formula; symmetry; experiment; functional; remark; result
tetragonal ordered Ge0.1Si0.9; I-4; -; hybrid DFT (HSE06); -; "calculated minimum direct band gap 1.83 eV; calculated band-gap energy (incl. SOC) 1.09 eV"
tetragonal Ba4As2Se; I-42d; -; r²SCANh; -; "calculated minimum direct band gap 1.99 eV; calculated band-gap energy (incl. SOC) 1.91 eV; calculated density 5.21 g/cm³; energy relative to competing phases -32 meV/atom"
rhombohedral ordered MgSe0.2S0.8; R-3m; -; HSE06+D3; -; "calculated minimum direct band gap 4.11 eV; calculated density 3.17 g/cm³"
stannite-type copper zinc germanium selenide; -; "density 5.48 g/cm³ (stannite, pycnometry); Cu2ZnGeSe4 (I-4): band gap 1.38 eV (powder, diffuse reflectance)"; hybrid DFT (HSE06); -; "calculated minimum direct band gap 0.88 eV; calculated density 5.45 g/cm³; energy relative to competing phases 7 meV/atom"
hexagonal Li8GeO6; P63cm; -; hybrid DFT (HSE06); -; calculated minimum direct band gap 5.50 eV
trigonal RbTl3V2O7; P3m1; -; hybrid DFT (HSE06); -; "calculated minimum direct band gap 4.13 eV; calculated band-gap energy (incl. SOC) 3.84 eV"
tetragonal Na6WN4; P42/nmc; -; hybrid DFT (HSE06); -; "calculated minimum direct band gap 2.42 eV; calculated band-gap energy (incl. SOC) 2.42 eV"
monoclinic Mg2SnSe4; P2/m; -; hybrid DFT (HSE06); -; calculated minimum direct band gap 1.08 eV
NaNbS6; Cc; -; hybrid DFT (HSE06); -; "calculated minimum direct band gap 1.80 eV; calculated band-gap energy (incl. SOC) 1.79 eV"
tetragonal PbF3; P42/m; -; HSE06+D3; -; "calculated minimum direct band gap 3.56 eV; calculated band-gap energy (incl. SOC) 3.48 eV; calculated density 7.06 g/cm³; energy relative to competing phases -30 meV/atom"
tetragonal GdLu2Al5O12; I41/acd; -; hybrid DFT (HSE06); -; calculated minimum direct band gap 6.28 eV
monoclinic ordered Na0.5Li0.5BiO3; P21/c; -; hybrid DFT (HSE06); -; "calculated minimum direct band gap 1.36 eV; calculated band-gap energy (incl. SOC) 1.39 eV; calculated density 7.26 g/cm³; energy relative to competing phases 78 meV/atom"
rhombohedral NaPrTe2; R-3m; -; hybrid DFT (HSE06); 4f levels left out; "calculated minimum direct band gap 2.70 eV; calculated band-gap energy (incl. SOC) 1.43 eV"
Li3NbS4; I-42m; -; hybrid DFT (HSE06); -; "calculated minimum direct band gap 3.58 eV; calculated band-gap energy (incl. SOC) 3.37 eV"
monoclinic Nb2WO8; P21/m; -; hybrid DFT (HSE06); -; calculated minimum direct band gap 4.08 eV
monoclinic Cs2BiS2; Pc; -; hybrid DFT (HSE06); -; calculated minimum direct band gap 2.29 eV
monoclinic Cs2K2Ge2Ta2Si2O15; C2; -; DFT (r2SCAN); -; calculated minimum direct band gap 4.46 eV
Ca3C3Se; P-6m2; -; hybrid DFT (HSE06); -; "calculated minimum direct band gap 2.77 eV; calculated band-gap energy (incl. SOC) 1.89 eV"
tetragonal RbSbTe2; I-4m2; -; hybrid DFT (HSE06); -; "calculated minimum direct band gap 1.58 eV; calculated band-gap energy (incl. SOC) 1.34 eV"
double perovskite La2MgGeO6; -; -; hybrid DFT (HSE06); -; calculated minimum direct band gap 6.10 eV
trigonal B3AsP2; P3m1; -; hybrid DFT (HSE06); -; "calculated minimum direct band gap 3.25 eV; calculated band-gap energy (incl. SOC) 1.47 eV"
Se8S; C2; -; DFT (r2SCAN); -; calculated minimum direct band gap 1.66 eV
PbBi2O4; P21; -; hybrid DFT (HSE06); -; calculated minimum direct band gap 2.49 eV
monoclinic Sr5Bi2Te2; P21/c; -; r²SCAN+rVV10; -; calculated minimum direct band gap 1.41 eV